Calculated properties

Q: What does HSE06 give for FeSbS (P2$_1$/c)?
A: The density is 7.211 g/cm³, the mean distance to the nearest neighbour is 2.297 Å, the lattice constant a is 5.956 Å, the lattice constant b is 5.908 Å, the lattice constant c is 5.941 Å and the β of the conventional cell is 112.5 °.
Experimentally, FeSbS (P21/c) has a density of 6.91 g/cm³ (gudmundite, calculated from X-ray cell) and a = 6.049, b = 5.934, c = 6.051 Å (single crystal, single-crystal X-ray diffraction, on the paper's own axes).

Q: What does PBEsol give for Y$_5$Sc$_3$As$_4$P$_4$ (C2/m)?
A: The bulk modulus is 91 GPa.